DFT (r2SCAN) run on Ti6Al3CN2 (C2/m) finished: lowest zone-centre optic mode frequency (negative when imaginary) = 189.4 cm^-1
DFT-PBEsol run on nickel monosilicide (NiSi) (I41/amd, tetragonal) finished: electronic DOS in a window of about ±0.2 eV centered on the Fermi energy = 0.564 states/eV per atom, Fermi velocity averaged over the Fermi surface = 4.293 10⁵ m/s, free-carrier plasma energy averaged over all directions = 5.802 eV, in-plane Drude plasma frequency = 6.231 eV, ωp ∥ c = 4.831 eV, ⟨ρλ⟩ (orientational average) = 8.082 10⁻¹⁶ Ω m²; vs lab value: NiSi (Pnma): plasma energy = 3.8 eV (Drude fit to optical constants)
DFT (LDA) run on ScCu2Al3 (P6/mmm, hexagonal) finished: lowest zone-centre optic mode frequency (negative when imaginary) = 46.04 cm^-1
PBEsol+D3(BJ)-ATM run on potassium hexafluorotantalate (KTaF6) (Fm-3m, cubic) finished: formation energy from the elements = -3.23 eV atom⁻¹
hybrid DFT (HSE06) run on LaY2NO2 (P-3m1, trigonal), lattice parameters set to LaSc2NO2 values finished: calculated bandgap energy = 0.00 eV
r2SCAN+D3(BJ)-ATM run on Nb5Mo (Cmmm, orthorhombic) finished: electronic DOS in a window of about ±0.4 eV centered on the Fermi energy = 1.156 states/eV per atom
WC run on ordered Mg0.5Zn0.5S0.5Se0.5 (P-4m2, tetragonal) (remark: doubtful: it includes the strain energy of another functional's geometry) finished: formation energy from the elements = -1.02 eV atom⁻¹
DFT (r2SCAN) run on Ag4Se3 (I41/amd, tetragonal) finished: crystallographic density Dx = 5.709 g/cm^3, mean nearest-neighbour (NN) spacing = 2.506 Å, a = 7.581 Å, lattice constant c = 13.53 Å, mean distance between the selenium site and the 4 closest atoms = 2.541 Å
DFT (LDA) run on Sr2AgAuO4 (C2/m) finished: volume = 14.8 A^3/atom
MACE-MPA-0 (machine-learned potential) run on FeGa (P6/mmm, hexagonal) finished: volume = 15.2 A^3/atom; vs lab value: FeGa (R-3m): volume = 13.33 Å³/atom (diffraction)
r2SCAN+D3(BJ) run on 1T-hafnium diselenide (P-3m1, trigonal), under +1.2% shear between [1-100] and [11-20] finished: mean nearest-neighbour (NN) spacing = 2.657 Å, minimum first-shell coordination distance d_min of Hf = 2.657 Å, longest Hf–neighbour distance in the first coordination sphere = 2.667 Å
rVV10 run on ReMoS4 (Amm2, orthorhombic) finished: lowest zone-centre optic mode frequency (negative when imaginary) = 125.9 cm^-1
DFT (r2SCAN) run on Al5AsSb4 (Cm) finished: conduction-band effective mass = 0.33 m_0
DFT (r2SCAN) run on LuSbO4 (C2/c, monoclinic) finished: volume = 12.0 A^3/atom
MS-B86bl run on LiYAuGa (F-43m, cubic) finished: calculated bandgap energy = 0.31 eV
DFT-PBEsol run on ordered LaNiGe0.5Si0.5 (P-6m2, hexagonal) (remark: without LO-TO splitting) finished: maximum zone-center phonon frequency (no LO-TO splitting) = 317 cm^-1